Computed values

Experimentally, CoTiO3 (R-3) has an ordered moment of 3.08 μB (ilmenite, for Co, 1.5 K, neutron powder diffraction).
Task: estimate the PBE result for CoTiO3 (R-3).
Answer: maximum local spin moment 2.446 μ_B

Q: What does PBE give for the Va_Al (q = 0) defect (next to 1 As and 3 P) in trigonal Al2PAs (No. 156) (36-site supercell)?
A: The maximum local spin moment is 0.151 μ_B.

Q: What does TASK give for monoclinic Co3Cl5Br (No. 8)?
A: The maximum local spin moment is 2.633 μ_B.

Q: What does SCAN give for the Va_K (q = 0) defect (9-fold site) in hexagonal K3P (No. 194) (24-site supercell)?
A: The maximum local spin moment is 0.106 μ_B.

Q: What does PBEsol give for the In_Ge defect (4-fold site) in rhombohedral Sn3Ge3N8 (No. 166) (1 in every 6 substituted)?
A: The maximum local spin moment is 0.090 μ_B.

Q: What does PBE give for the In_Sn defect in tetragonal TiSnO4 (No. 119) (1 in every 5 substituted)?
A: The maximum local spin moment is 0.116 μ_B.

Task: estimate the PBEsol result for the (110) surface of InTiF4 (P-43m) (7.2 Å film).
Answer: maximum local spin moment 0.777 μ_B

As measured, CrSiTe3 (R-3) has an ordered moment of 2.8 μB (rhombohedral van der Waals layered, single crystal, for Cr, 2 K, isothermal magnetization).
Q: What does WC give for CrSiTe3 (R-3)?
A: The maximum local spin moment is 2.849 μ_B.

Task: estimate the r2SCAN result for monoclinic HfTi2VO8 (No. 6).
Answer: maximum local spin moment 0.970 μ_B

Task: estimate the PBE result for trigonal Gd2O2Se (No. 164).
Answer: maximum local spin moment 6.770 μ_B

Task: estimate the PBE+D3(BJ) result for the Va_Al (q = 0) defect in tetragonal Li2GaAlTe4 (No. 82) (32-site supercell).
Answer: maximum local spin moment 0.469 μ_B

Q: What does HSEsol give for the Va_Mg (q = 0) defect in cubic MgZn3Te4 (No. 215) (32-site supercell)?
A: The maximum local spin moment is 0.188 μ_B.